We ran DFT (PBE) on calcite-type AlBO3 and found that its enthalpy of formation is -2.7 eV per atom.
When monoclinic AgAlP2Se6 [P2/c] is calculated with r²SCAN+rVV10, the enthalpy of formation is -0.4 eV per atom.
We ran the RPA on formation and cohesion (on PBEsol's orbitals) on cubic NbCd3 [Pm-3m] and found that its random-phase-approximation (RPA) formation energy is 0.05 eV per atom.
When orthorhombic LiAlSe2 [Pna21] is calculated with hybrid DFT (HSE06), the theoretical band gap is 4.2 eV. Experimentally, it has a band gap of 3.6 eV (powder, optical band gap).
We ran DFT (r2SCAN) on orthorhombic Rb2Mn3S4 [Ibam] and found that its mass per unit volume is 3.47 g cm⁻³, its decomposition energy ΔE_d (compound minus competing phases) is -75 meV/atom and its cohesive energy is 3.87 eV per atom. Experiment gives Rb2Mn3S4 (Ibam) a density of 3.37 g/cm³ (orthorhombic, Cs2Mn3S4 type, single crystal, pycnometry).
When tetragonal AgBO2 [I-42d] is calculated with DFT (r2SCAN), the net spin moment is 0.0 μ_B/atom.
When monoclinic MgSiTe3 [C2/m] is calculated with vdW-DF3-opt2, the volume is 33 Å³ per atom.
When Ra2FeWO6 [I4/mmm] is calculated with DFT (r2SCAN), the maximum local moment m_max is 3.39 Bohr magnetons and the volume magnetization μ_0M is 0.00 T.
We ran HSEsol on K2Li3InTe4 [P-3m1] and found that its net spin moment is 0.0 μ_B/atom.
When trigonal Sr2Ni3Sb2O12 [P312] is calculated with DFT (r2SCAN), the volume is 14 Å³ per atom.
When Sr2CrO3 [Imm2] is calculated with r²SCAN+U, the mass per unit volume is 5.12 g cm⁻³.
When orthorhombic Cs2KOsO6 [Fmm2] is calculated with PBE0, the E_g^PBE0 is 3.45 eV.
When orthorhombic CoNi8In5 [Amm2] (double counting: fixed, kelvin: 600) is calculated with PBEsol+DMFT at 600 K with a fixed double counting, paramagnetic, the energy gap from paramagnetic DMFT is 0.0 eV, the mass renormalisation factor within DMFT is 3.2, the DMFT Sommerfeld coefficient per mole of formula units is 88.4 mJ/(mol K²), the maximum persistent local magnetic moment along one axis in the paramagnetic state (DMFT) is 1.3 Bohr magnetons and the largest equal-time local moment along one axis in DMFT is 1.74 Bohr magnetons.
We ran hybrid DFT (HSE06) on CsNaHfF6 [Amm2] and found that its volume is 19 Å³ per atom.
When Pd5PtBi4 [Pmm2] (no spin) is calculated with DFT (r2SCAN), the modulus of elasticity in shear is 16 GPa and the elastic modulus (E) is 46 GPa.
When tetragonal KPd2Pb2 [I4/mmm] is calculated with DFT (r2SCAN), the net spin moment is 0.0 μ_B/atom.
When monoclinic Ca2PdPt2Be [C2/m] is calculated with DFT (PBEsol), the enthalpy of formation is -0.8 eV per atom.
We ran DD-RSH-CAM with spin-orbit coupling on Rb2O2 [Immm] and found that its theoretical band gap is 6.0 eV.
When tetragonal CsLa2I5 [I4/mcm] is calculated with r²SCAN+rVV10, the enthalpy of formation is -1.7 eV per atom.
When chalcopyrite CuAlS2 [I-42d] is calculated with r²SCANh, the theoretical E_g^dir is 3.01 eV, the mass per unit volume is 3.49 g cm⁻³ and the decomposition energy ΔE_d (compound minus competing phases) is -94 meV/atom. In the lab, CuAlS2 (I-42d) shows a band gap of 3.5 eV (chalcopyrite, 298 K) and a density of 3.45 g/cm³.
We ran rev-vdW-DF2 on monoclinic NaBiO2 [Cc] and found that its net spin moment is 0.0 μ_B/atom.
We ran DFT (r2SCAN) on cubic TaWReRu [F-43m] and found that its enthalpy of formation is -0.1 eV per atom.
When tetragonal HfZnGa3 [P4/mmm] is calculated with DFT (PBE), the volume is 18 Å³ per atom.
When trigonal FeRh8 [P-3m1] is calculated with DFT (r2SCAN) (remark: the magnetic order is undecided), the net spin moment is 0.4 μ_B/atom.
We ran DFT (r2SCAN) on tetragonal TlGaTe2 [I4/mcm] and found that its net spin moment is 0.0 μ_B/atom.
When orthorhombic BaCo2OS2 [Pmmn] is calculated with DFT (r2SCAN), the volume is 20 Å³ per atom.
We ran r²SCAN+rVV10 on rhombohedral Ag3BiS2Cl2 [R-3m] and found that its enthalpy of formation is -0.5 eV per atom.
We ran DFT (r2SCAN) on Ni5CuSiAs2 [Amm2] and found that its enthalpy of formation is -0.3 eV per atom.
We ran r²SCAN+rVV10 on monoclinic Eu2GeSe4 [P21] and found that its mass per unit volume is 6.03 g cm⁻³, its decomposition energy ΔE_d (compound minus competing phases) is 15 meV/atom and its cohesive energy is 4.27 eV per atom. When Eu2GeSe4 (P21) is measured, the density is 5.86 g/cm³ (α, monoclinic, powder, 296 K, calculated from X-ray cell).
We ran r²SCAN+rVV10 on Na2GeS3 [Cc] and found that its net spin moment is 0.0 μ_B/atom.
When monoclinic SrP2O6 [C2] is calculated with DFT (r2SCAN), the mass per unit volume is 3.16 g cm⁻³ and the cohesive energy is 5.52 eV per atom. When SrP2O6 (amorphous) is measured, the density is 3.15 g/cm³ (melt-quenched glass).
We ran DFT (PBEsol) on rhombohedral FeCr3S6 [R3] and found that its volume is 16 Å³ per atom.